Computed values

Task: estimate the MS2 result for monoclinic YAlSi2O7 [C2] (remark: doubtful: it includes the strain energy of another functional's geometry).
Answer: formation energy -3.20 eV/atom

Task: estimate the PET-OMAD-S (machine-learned potential) result for tetragonal TaHfN [P4/nmm].
Answer: volume 14.1 Å³/atom

Q: What does DFT (PBEsol) give for rhombohedral BaTi2SnO6 [R32] (6 GPa)?
A: The volume is 11.8 Å³/atom.

Task: estimate the MACE-MPA-0 (machine-learned potential) result for trigonal TiTa2NbCo8 [P3m1].
Answer: volume 12.7 Å³/atom

Q: What does DFT (PBE) give for Sr3P2As4I4 [P3m1]?
A: The density is 3.888 g/cm³, the mean distance to the nearest neighbour is 2.668 Å, the lattice constant a is 6.966 Å, the lattice constant c is 11.51 Å and the mean distance from the Sr site to its first shell of neighbours is 3.471 Å.

Q: What does GW (G0W0@PBE) give for BaPb2S3 [P-3m1]?
A: The computed smallest direct gap is 1.792 eV.

Task: estimate the DFT (r2SCAN) result for orthorhombic Si2CGe [Pmn2_1].
Answer: density of states within about 0.2 eV of the Fermi level 0.083 states/eV per atom

Q: What does DFT (PBE) give for tetragonal Mn2FeZnC [P4/mmm]?
A: The density of states within about 0.2 eV of the Fermi level is 0.725 states/eV per atom, the spin polarisation near the Fermi level is -66.87 % and the largest spin moment on one atom is 2.396 μB.

Task: estimate the DFT (PBE) result for monoclinic CdZn3Se3Te [Cm] (uniaxial strain ∥ [010]: -3.6%, transverse dimensions constant).
Answer: uniaxial stress, positive in tension -3.055 GPa

Task: estimate the GW (G0W0@PBE) result for monoclinic ordered WS1.25Se0.75 [Pm] ((001)-plane biaxial strain: +2%).
Answer: computed smallest direct gap 1.705 eV

Experiment gives BaSi2 (orthorhombic, Pnma) a highest zone-centre phonon of 486 cm⁻¹ (film, Raman microscopy).
Q: What does revPBE give for EuGe2-type BaSi2 ((0001)-plane biaxial strain: -4.5%) (remark: without LO-TO splitting)?
A: The highest zone-center phonon is 449 cm-1.

Task: estimate the CHGNet 0.3.0 (machine-learned potential) result for cubic NaAg3Li4S4 [P-43m] ((001)-plane biaxial strain: -1%).
Answer: energy relative to the unstrained cell 0.429 meV/atom and mean in-plane stress, positive in tension -0.311 GPa

Task: estimate the DFT (PBE) result for Ir2GeSi [P21] (+1.5% biaxial strain in the (001) plane).
Answer: longest distance from Ge to its first shell of neighbours 3.071 Å and strain normal to the (001) plane -1.657 %

Q: What does DFT (PBE) give for WMoPt2 [Pm] (+4.5% uniaxial strain along [001], other dimensions held)?
A: The density of states within about 0.2 eV of the Fermi level is 0.816 states/eV per atom.

Q: What does PET-OMat-S (machine-learned potential) give for orthorhombic Ru2CoAl3 [Pmmm]?
A: The bulk modulus is 187 GPa.

Q: What does PBE0 give for trigonal ordered In0.5Al0.5Sb [P3m1]?
A: The computed band gap is 1.59 eV.

As measured, ScN (Fm-3m) has a volume of 10.94 Å³/atom (diffraction).
Q: What does optB88-vdW give for rock-salt ScN [Fm-3m]?
A: The volume is 11.4 Å³/atom.

As measured, Au (Fm-3m) has a transverse speed of sound of 1200 m/s, or 1.2 km/s (293 K, hard drawn) and a Debye temperature of 165 K (low-temperature value).
Q: What does PBE+D3 give for cubic Au [Fm-3m]?
A: The transverse speed of sound in a polycrystal is 1.018 km/s and the elastic Debye temperature is 133.8 K.

Q: What does WC give for cubic VGa3 [Pm-3n] (10 GPa) (remark: not the ground state)?
A: The density of states within about 0.2 eV of the Fermi level is 0.845 states/eV per atom, the spin polarisation near the Fermi level is 61.30 % and the largest spin moment on one atom is 0.488 μB.

Task: estimate the DFT (PBEsol) result for monoclinic Pt2Ni2GeSi3 [Pm] (uniaxially strained by -1% along [100]).
Answer: density of states within about 0.2 eV of the Fermi level 0.255 states/eV per atom, energy relative to the unstrained cell 1.047 meV/atom and uniaxial stress, positive in tension -2.230 GPa

Q: What does PBE0@PBE give for a sheet of Ge2SSe?
A: The computed band gap is 1.96 eV.

Q: What does SCAN give for monoclinic HfZrCN [P2/m] (relaxed from P2/m polymorph 1)?
A: The density of states within about 0.2 eV of the Fermi level is 0.237 states/eV per atom.

Q: What does DFT (PBEsol) give for monoclinic W3GeSi5 [Cm] (remark: doubtful: it includes the strain energy of another functional's geometry)?
A: The formation energy is -0.33 eV/atom.

Task: estimate the DFT (r2SCAN) result for Ba2HfNbO6 [P4/mmm] (remark: doubtful: it includes the strain energy of another functional's geometry).
Answer: formation energy -3.44 eV/atom

Q: What does revTPSS give for tetragonal LuPb2AsO6 [P4/mmm]?
A: The computed band gap is 0.00 eV.

Q: What does DFT (PBEsol) give for Co3Al2GeO8 [Imm2] (-1.5% uniaxial strain along [100]) (remark: doubtful)?
A: The density of states within about 0.4 eV of the Fermi level is 0.423 states/eV per atom and the spin polarisation near the Fermi level is -1.83 %.

Task: estimate the MACE-MPA-0 (machine-learned potential) result for tetragonal HfSn3O6 [P4/mmm].
Answer: volume 13.9 Å³/atom

Q: What does r²SCAN+D3(BJ) give for monoclinic ZrPtSe4 [P2/m] (1 GPa)?
A: The longest distance from Se to its first shell of neighbours is 2.680 Å and the change in volume is -2.817 %.

Task: estimate the DFT (PBEsol) result for tetragonal NaLaTi2O6 [P4/mmm] (uniaxially strained by -2.4% along [010]).
Answer: volume 11.5 Å³/atom

Task: estimate the PBE+D3(BJ) result for trigonal InGa3Se2S2 [P3m1] ((0001)-plane biaxial strain: +1.2%).
Answer: computed band gap 0.70 eV

Q: What does DFT (r2SCAN) give for hcp Ru [P6_3/mmc] (8 GPa)?
A: The lowest optical phonon at the zone centre (negative if imaginary) is 198.6 cm⁻¹.

Task: estimate the MACE-MPA-0+D3(BJ) (machine-learned potential) result for trigonal InGa3TeSe3 [P3m1].
Answer: volume 27.0 Å³/atom